First-principles data

wurtzite ZnO / PBE0@PBE / theoretical electronic band gap 3.2 eV [lab value: band gap 3.2 eV (300 K)]
monoclinic PbSi₅N₈ (Pm, #6) / HSE06@PBE / theoretical electronic band gap 3.0 eV
trigonal ordered Mg₀.₅Zn₀.₅Te (P3m1, #156), +4.5% biaxial strain in the (11-20) plane, other dimensions held / LAK / theoretical electronic band gap 1.5 eV
cubic PbGe (F4̄3m, #216), at 4.5 GPa / DFT-r2SCAN / theoretical electronic band gap 0.0 eV
orthorhombic Mg₂ZnO₃ (Immm, #71), +2% biaxial strain in the (010) plane, other dimensions held / PBE+D3 / theoretical electronic band gap 2.4 eV
monoclinic LuScSi₂O₇ (C2, #5), +1.8% shear strain between [010] and [001] / DFT-PBEsol / theoretical electronic band gap 4.7 eV
rhombohedral ordered Sc₀.₆In₀.₄N (R3̄m, #166), +2% uniaxial strain along [0001], other dimensions held / vdW-DF-C09 / theoretical electronic band gap 0.6 eV
HfMoSe3Te (P3m1), +3% biaxial strain in the (0001) plane / DFT (LDA) / theoretical electronic band gap 0.0 eV
rhombohedral ordered Al₁.₅Ga₀.₅S₃ (R3, #146), +2.25% uniaxial strain along [0001], other dimensions held / DFT-PBE / theoretical electronic band gap 1.7 eV
WMo3S4Se4 (Pm) / HSE06@PBE / theoretical electronic band gap 1.2 eV
monoclinic Nb₂TiVSe₈ (C2/m, #12) / AM05 / theoretical electronic band gap 0.0 eV
In3AlSb4 (Pm), +2% uniaxial strain along [100] / DFT-PBE / theoretical electronic band gap 0.0 eV
orthorhombic Mg₂Cd₃Hg₃Te₈ (P222, #16) / HSE06@PBE / theoretical electronic band gap 1.2 eV
tetragonal ordered CdSe₀.₅S₀.₅ (P4̄m2, #115), +1% uniaxial strain along [100] / PBE0@PBE / theoretical electronic band gap 2.3 eV
GaAl2N3 (P3m1), P3m1 order with 33% unlike pairs / DFT-PBEsol / theoretical electronic band gap 3.1 eV [lab value: GaAl2N3 (alloy, P63mc): band gap 4.87 eV (film, optical transmittance and reflectance)]
tetragonal LiBeAs (P4/nmm, #129) / DFT-PBEsol / theoretical electronic band gap 0.9 eV
cubic ScPtSb (F4̄3m, #216), on the lattice of ScNiSb / GW (G₀W₀@PBEsol) / theoretical electronic band gap 1.0 eV
trigonal Ga₅AlN₆ (P3m1, #156), -1% biaxial strain in the (0001) plane / HSE06@PBE / theoretical electronic band gap 3.5 eV
rhombohedral CdTiN₂ (R3̄m, #166) / DFT-PBEsol / theoretical electronic band gap 0.8 eV
cubic SrTiO₃ (Pm3̄m, #221), +1% uniaxial strain along [001] / r2SCAN0 / theoretical electronic band gap 4.2 eV [lab value: unstrained SrTiO3 (Pm-3m): band gap 3.1 eV (powder, diffuse reflectance)]
cubic ordered Al₀.₇₅Ga₀.₂₅As (P4̄3m, #215), -0.75% biaxial strain in the (111) plane / DFT-r2SCAN / theoretical electronic band gap 1.5 eV [lab value: unstrained Al0.75Ga0.25As (alloy, F-43m): band gap 2.0 eV (300 K, indirect, Schottky barrier photoresponse)]
Na5Cl4Br (R-3m), -1.5% biaxial strain in the (0001) plane / PBEsol0 / theoretical electronic band gap 6.1 eV
rhombohedral ordered Mg₀.₅Hg₀.₅Se (R3m, #160), at 4.5 GPa / PBE0@PBE / theoretical electronic band gap 1.9 eV
trigonal InAl₂Sb₃ (P3m1, #156) / DFT-PBE / theoretical electronic band gap 0.4 eV